DFT results

graphitic ZnO by r2SCAN -> atomic volume 11.3 Å³/atom; vs lab value: ZnO (P63mc): volume = 11.90 Å³/atom (293 K, diffraction)
Sr2Au4In3Bi (P-4m2) by r2SCAN -> atomic volume 25.9 Å³/atom
Gd₂MoO₃(SeO₃)₃ (P1̄) by r2SCAN -> atomic volume 13.5 Å³/atom; vs lab value: volume = 13.41 Å³/atom (293 K, diffraction)
KTl₂SbBr₆ (R3) by r2SCAN+rVV10 -> atomic volume 36.2 Å³/atom
Ta₃Mo₂Ir (Cmmm) by r2SCAN -> atomic volume 16.4 Å³/atom
NaLiTi₂O₄ (P1) by r2SCAN+U -> atomic volume 10.3 Å³/atom
HgZnS2 (R3m) by r2SCAN -> atomic volume 22.6 Å³/atom
La₃U₂Tc₄ (C2/m) by r2SCAN -> atomic volume 24.3 Å³/atom
C₆H₁₃Cl₂Fe₂NO₁₁ (Cc) by r2SCAN+U+rVV10 -> atomic volume 11.1 Å³/atom; vs lab value: volume = 11.45 Å³/atom (100 K, diffraction)
Ag₆InSb (P4/mmm) by r2SCAN -> atomic volume 18.9 Å³/atom
TiZn12 (I4/mmm) by r2SCAN -> atomic volume 14.4 Å³/atom
Mg₂PdGa (P6₃/mmc) by r2SCAN -> atomic volume 18.0 Å³/atom